When FeRhPt4 (space group Amm2) is calculated with MACE-MPA-0 (machine-learned potential), the volume per atom is 14.9 A^3/atom.
When TlAgTe (space group Cmcm) is calculated with r2SCAN, the volume per atom is 28.8 A^3/atom. Experiment gives TlAgTe (Pnma) a volume of 27.44 Å³/atom (diffraction).
When CoV (space group Pm-3m) is calculated with LDA, the volume per atom is 11.3 A^3/atom.
When HfAlC2 (space group P4/mmm) (+2.4% uniaxial strain along [001]) is calculated with HSE06, the volume per atom is 11.6 A^3/atom.
When K2Te (space group P4/nmm) is calculated with SG4, the volume per atom is 41.1 A^3/atom. In the lab, K2Te (Fm-3m) shows a volume of 45.15 Å³/atom (diffraction).
When RhY2Ge (space group Amm2) is calculated with HSE06, the volume per atom is 22.1 A^3/atom.
We ran r2SCAN+D3(BJ)-ATM on InScOSe2 (space group P4/nmm) and found that its volume per atom is 20.2 A^3/atom.
When ordered In1.5Ga0.5O3 (space group R3) is calculated with r2SCAN+D3(BJ)-ATM, the volume per atom is 11.8 A^3/atom.
When 3R-Ta2CS2 is calculated with LDA, the volume per atom is 14.9 A^3/atom.
We ran OFR2 on Mo3NbHf (space group R3m) and found that its volume per atom is 16.7 A^3/atom.
We ran LDA on Mg4CsAs3 (space group P4/mmm) and found that its volume per atom is 25.5 A^3/atom.
When Sn4AuCo (space group P4/mmm) is calculated with MACE-MPA-0 (machine-learned potential), the volume per atom is 23.0 A^3/atom.
When NaBrF2 (space group P63/mmc) is calculated with r2SCAN, the volume per atom is 18.1 A^3/atom.
We ran PBEsol on MoTaN (space group P4/nmm) and found that its volume per atom is 12.2 A^3/atom. When it is measured, the volume is 12.34 Å³/atom (diffraction).
When LaTaO4 (space group Cmc21) is calculated with PBEsol, the volume per atom is 13.5 A^3/atom. Experiment gives it a volume of 13.72 Å³/atom (diffraction).
We ran HSE06+D3(BJ) on HfNBr (space group Pmmn) and found that its volume per atom is 20.4 A^3/atom. Experiment gives HfNBr (Pmmn) a volume of 21.12 Å³/atom (diffraction).
We ran PET-OMat-S (machine-learned potential) on Heusler GaFe2Mn (remark: not the ground state) and found that its volume per atom is 11.5 A^3/atom.
We ran HSEsol on MnLiCsTe2 (space group I-4m2) ((001) biaxial strain, ε = -0.8%) (remark: not the ground state) and found that its volume per atom is 31.6 A^3/atom.
When ordered KSe0.5S0.5 (space group P63mc) ((0001) biaxial strain, ε = +3%) is calculated with r2SCAN, the volume per atom is 33.2 A^3/atom.
When rock-salt TiC is calculated with GFN1-xTB (tight binding), the volume per atom is 9.8 A^3/atom. Measurements on it find a volume of 10.13 Å³/atom (diffraction).
When PtMnO4 (space group I41md) is calculated with MACE-MPA-0 (machine-learned potential), the volume per atom is 10.9 A^3/atom.
We ran rVV10 on Mo3S2SeTe3 (space group Cm) and found that its volume per atom is 22.9 A^3/atom.
We ran HSE06 on β-MoSi2 ((10-10) biaxial strain, ε = +1.2%) and found that its volume per atom is 13.4 A^3/atom. Measurements on unstrained MoSi2 (I4/mmm) find a volume of 13.42 Å³/atom (diffraction).
We ran LDA on AlRbPH (space group P63mc) ((0001) biaxial strain, ε = +3%) and found that its volume per atom is 21.4 A^3/atom.